Calculated properties

1. titanium vanadium indium carbide TiVInC (space group P6₃mc, No. 186): BEEF-vdW (remark: doubtful: it includes the strain energy of another functional's geometry) formation energy -0.5 eV per atom
2. TaPtCuZn intermetallic (space group F4̄3m, No. 216): PET-MAD-S 1.6 (machine-learned potential) formation energy -0.4 eV per atom
3. scandium copper nickel germanide Sc₂Cu₄Ni₂Ge (space group C2/m, No. 12): r2SCAN formation energy -0.3 eV per atom
4. MoCo₃ intermetallic (space group Pmmn, No. 59): r2SCAN formation energy 0.1 eV per atom [observed: MoCo3 (P63/mmc): formation enthalpy -21.2 kJ/mol, or -0.05493 eV/atom (298 K, solid-electrolyte emf data)]
5. Ag₄Ge₂S₄TeSe (space group Cm, No. 8): WC (remark: doubtful: it includes the strain energy of another functional's geometry) formation energy -0.2 eV per atom
6. CsRb₂Ag₃BiSb (space group R3m, No. 160): PBEsol+D3 formation energy -0.3 eV per atom
7. InAlPAs (space group Pmm2): LDA (remark: doubtful: it includes the strain energy of another functional's geometry) formation energy -0.4 eV per atom
8. Ta3Mo (space group P4/nmm): r2SCAN+SOC (remark: doubtful: it includes the strain energy of another functional's geometry) formation energy -0.1 eV per atom